DFT results

Ga3AlO6 in Cm, -2.25% (010) biaxial strain by GLLB-SC -> calculated smallest valence-to-conduction band gap at the same k-point 5.514 eV [experimental value: Al0.5Ga1.5O3 (alloy, monoclinic beta, C2/m): band gap 5.15 eV (film, XPS energy loss onset)]
scandium orthoniobate in Cmmm, [100], [001] shear strain component = +1.2% by SCAN -> calculated smallest valence-to-conduction band gap at the same k-point 2.656 eV [experimental value: ScNbO4 (P2/c): optical gap 4.8 eV (from a fit with excitons, not a Tauc plot, at room temperature, by diffuse reflectance, on a powder)]
CaMgC2O6 in R-3, on the lattice of CaCdC2O6 by PBE0@PBE -> calculated smallest valence-to-conduction band gap at the same k-point 8.307 eV
AuGaBr4, free-standing 2D crystal by HSE06 -> calculated smallest valence-to-conduction band gap at the same k-point 1.819 eV
diantimony tritelluride, free-standing 2D crystal, uniaxial strain of +0.8% parallel to the shortest primitive vector by WC -> calculated smallest valence-to-conduction band gap at the same k-point 0.825 eV
Ca2WMoO8 in C2, uniaxial strain ε = -1.2% along [010] by optB88-vdW -> calculated smallest valence-to-conduction band gap at the same k-point 3.177 eV
LiCa2LaTi4O12 in I4/mmm, at the lattice parameters of LiSr2LaTi4O12 by PBEsol -> calculated smallest valence-to-conduction band gap at the same k-point 1.974 eV
MgCdSn2O6 in R3, +1% (0001) biaxial strain by HSE06@PBE -> calculated smallest valence-to-conduction band gap at the same k-point 3.098 eV
MgSiN2 in P3m1, +1.5% biaxial strain in the (0001) plane by RPBE -> calculated smallest valence-to-conduction band gap at the same k-point 1.226 eV [experimental value: MgSiN2 (Pna21): smallest direct gap 6.35 eV (film, optical transmittance)]
HfVMoN3 in P3m1, at 4.5 GPa by PBE -> calculated smallest valence-to-conduction band gap at the same k-point 0.287 eV
gallium mononitride in R-3m by WC -> calculated smallest valence-to-conduction band gap at the same k-point 1.199 eV [experimental value: GaN (hexagonal, P63mc): band gap 3.44 eV (298 K)]
SnGe3Si2N8 in Pm by PBE -> calculated smallest valence-to-conduction band gap at the same k-point 1.958 eV
cadmium diiodide in R3m by PBE+D3(BJ) -> calculated smallest valence-to-conduction band gap at the same k-point 2.371 eV [experimental value: CdI2 (P63mc): smallest direct gap 3.8 eV (at an unstated temperature, by optical reflectivity, on a single crystal)]
Li2HCl in R-3m by GW (G0W0@PBEsol) -> calculated smallest valence-to-conduction band gap at the same k-point 6.095 eV
Ca3SiS in P3m1 by HSE06+D3(BJ)-ATM -> calculated smallest valence-to-conduction band gap at the same k-point 1.446 eV
diantimony trisulfide, free-standing 2D crystal by BLYP+D3 -> calculated smallest valence-to-conduction band gap at the same k-point 1.377 eV
half-Heusler TaFeSb in F-43m by LDA -> calculated smallest valence-to-conduction band gap at the same k-point 1.446 eV
chalcopyrite CGSe in I-42d by r2SCAN -> calculated smallest valence-to-conduction band gap at the same k-point 0.580 eV [experimental value: band gap 1.65 eV (chalcopyrite)]
titanium orthosilicate in Cc by HSE06 -> calculated smallest valence-to-conduction band gap at the same k-point 5.569 eV
germanium(IV) selenide, free-standing 2D crystal, at the lattice parameters of GeS2 by HSE06 -> calculated smallest valence-to-conduction band gap at the same k-point 1.820 eV
cubic hafnium(IV) oxide in Fm-3m by GW (G0W0@PBE) -> calculated smallest valence-to-conduction band gap at the same k-point 5.061 eV [experimental value: HfO2 (monoclinic, P21/c): smallest direct gap 5.61 eV (powder, 300 K, diffuse reflectance)]
PbBrI in R3m by rev-vdW-DF2 -> calculated smallest valence-to-conduction band gap at the same k-point 2.316 eV
Sr2TiZrO6 in P4/mmm, on the lattice of Sr2HfZrO6 by LDA -> calculated smallest valence-to-conduction band gap at the same k-point 2.012 eV
SnGeSi14 in P-42m by HSE06 -> calculated smallest valence-to-conduction band gap at the same k-point 0.876 eV
Al2CS in R3m, uniaxial strain ε = +1% along [11-20] by PBE0 -> calculated smallest valence-to-conduction band gap at the same k-point 3.341 eV
GeSi2O6 in C222, uniaxial strain ε = -0.5% along [001] by LDA -> calculated smallest valence-to-conduction band gap at the same k-point 4.664 eV
zirconium titanate in Pmn21, -2% (001) biaxial strain by LDA -> calculated smallest valence-to-conduction band gap at the same k-point 3.770 eV [experimental value: unstrained ZrTiO4 (alloy, Pbcn): band gap 3.65 eV (diffuse reflectance at room temperature)]
SnBiSbSe4, free-standing 2D crystal by PBE -> calculated smallest valence-to-conduction band gap at the same k-point 0.875 eV
Cs3TaO8 in I-42m, on the lattice of Rb3TaO8 by HSE06@PBE -> calculated smallest valence-to-conduction band gap at the same k-point 5.718 eV
SnSiO4 in P-6m2 by HSE06@PBE -> calculated smallest valence-to-conduction band gap at the same k-point 4.701 eV
YPbPTe in P4/mmm by HSE06 (remark: doubtful: the step to a band edge, which was taken from another method's bands, may not hold here) -> calculated smallest valence-to-conduction band gap at the same k-point 1.149 eV
RbInTe2 in I4/mcm by HSE06@PBE -> calculated smallest valence-to-conduction band gap at the same k-point 2.084 eV